{"compound": "trigonal Li3TbBi2", "space_group": "P-3m1, No. 164", "method": "HSE06", "remark": "4f levels left out", "calculated band gap [eV]": 0.1}
{"compound": "monoclinic Na3Nb3O6(BO3)2", "space_group": "Cc, No. 9", "method": "r2SCAN", "density ρ [g/cm³]": 3.94, "energy above the lowest-energy combination of other phases [meV/atom]": 19, "cohesive energy per atom [eV atom⁻¹]": 6.14}
{"compound": "FeSeBr", "space_group": "Pmn21", "method": "r2SCAN+rVV10", "largest atomic magnetic moment [Bohr magnetons]": 3.49, "magnetic polarization J [T]": 0.00, "energy by which FM order is favored over the best competing order [meV per magnetic atom]": -365}
{"compound": "Hg2TeI2", "space_group": "P21", "method": "HSE06", "formation enthalpy [eV atom⁻¹]": -0.4}
{"compound": "tetragonal MnGa2", "space_group": "I4/mmm, No. 139", "method": "r2SCAN+rVV10", "formation enthalpy [eV atom⁻¹]": -0.2}
{"compound": "tetragonal Fe2CoAs", "space_group": "P4/mmm, No. 123", "method": "r2SCAN", "density ρ [g/cm³]": 8.15, "energy above the lowest-energy combination of other phases [meV/atom]": 172, "cohesive energy per atom [eV atom⁻¹]": 4.24, "electronic DOS g(E_F) [per eV per atom]": 0.78}
{"compound": "orthorhombic K2PdP2", "space_group": "Cmcm, No. 63", "expt.": "volume = 26.05 Å³/atom (diffraction)", "method": "r2SCAN+rVV10", "V/N [A^3/atom]": 26}
{"compound": "PHF4", "space_group": "Cmcm", "method": "r2SCAN+D4", "formation enthalpy [eV atom⁻¹]": -2.3}
{"compound": "orthorhombic iron phosphate", "space_group": "C222, No. 21", "system": "compare: structure", "expt.": "FePO4 (P3121): volume = 13.66 Å³/atom (293 K, diffraction); FePO4 (phase not stated): formation enthalpy = -299.6 kcal/mol (298 K)", "method": "LDA", "V_LDA [A^3/atom]": 24.49, "formation energy in the local density approximation [eV atom⁻¹]": -1.975, "maximum local magnetic moment (LDA) [Bohr magnetons]": 3.50}
{"compound": "rhombohedral Ba2Ca2P2Te", "space_group": "R-3m, No. 166", "method": "r2SCAN+rVV10", "magnetic moment [μB/atom]": 0.0}
{"compound": "monoclinic Pb3Hg2Br6", "space_group": "C2/m, No. 12", "method": "r2SCAN+rVV10", "density ρ [g/cm³]": 7.40, "cohesive energy per atom [eV atom⁻¹]": 2.59}
{"compound": "rhombohedral LaNiO3", "expt.": "density = 7.219 g/cm³ (rhombohedral)", "method": "r2SCAN+rVV10", "density ρ [g/cm³]": 7.32, "energy above the lowest-energy combination of other phases [meV/atom]": -81, "cohesive energy per atom [eV atom⁻¹]": 6.10}
{"compound": "SnMo6S8", "space_group": "R-3", "method": "PBEsol", "intrinsic London penetration depth [nm]": 146, "ξ_0 (clean limit) [nm]": 14, "superconducting gap variation over the Fermi surface [%]": 14}
{"compound": "PbTa3S6", "space_group": "P63/mcm", "method": "r2SCAN", "V/N [A^3/atom]": 22}
{"compound": "rhombohedral Li4BeZnGe2", "space_group": "R3m, No. 160", "method": "r2SCAN", "modulus of rigidity [GPa]": 51.8, "Young's modulus (Y) [GPa]": 120}
{"compound": "Lu4Fe3O12", "space_group": "C2", "method": "r2SCAN+U", "largest atomic magnetic moment [Bohr magnetons]": 4.07, "magnetic polarization J [T]": 0.11, "energy by which FM order is favored over the best competing order [meV per magnetic atom]": -27}
{"compound": "trigonal Hf2SnS6", "space_group": "P-3m1, No. 164", "method": "HSE06", "calculated lowest direct bandgap [eV]": 2.57}
{"compound": "rhombohedral Rb2Zn2W3O12", "space_group": "R3, No. 146", "method": "r2SCAN", "calculated band gap [eV]": 4.6}
{"compound": "monoclinic KY2CuS4", "space_group": "C2/m, No. 12", "method": "r2SCAN", "density ρ [g/cm³]": 3.69, "cohesive energy per atom [eV atom⁻¹]": 4.98, "electronic DOS g(E_F) [per eV per atom]": 0.043}
{"compound": "rhombohedral FeTiO2", "space_group": "R-3m, No. 166", "method": "r2SCAN+rVV10", "largest atomic magnetic moment [Bohr magnetons]": 3.25, "magnetic polarization J [T]": 1.38, "spin polarization ratio at the Fermi energy (absolute value) [%]": 16, "energy by which FM order is favored over the best competing order [meV per magnetic atom]": 37}
{"compound": "monoclinic Cs4Li2In2Pb7", "space_group": "C2, No. 5", "method": "r2SCAN", "calculated band gap [eV]": 0.9}
{"compound": "cubic erbium bismuthide", "space_group": "Fm-3m, No. 225", "method": "r2SCAN+rVV10", "remark": "4f moments left out", "magnetic moment [μB/atom]": 0.0}
{"compound": "monoclinic Na2PtAs2", "space_group": "P2_1/c, No. 14", "method": "r2SCAN", "formation enthalpy [eV atom⁻¹]": -0.6}
{"compound": "cubic NaSrAlH6", "space_group": "F-43m, No. 216", "method": "r2SCANh", "V/N [A^3/atom]": 11}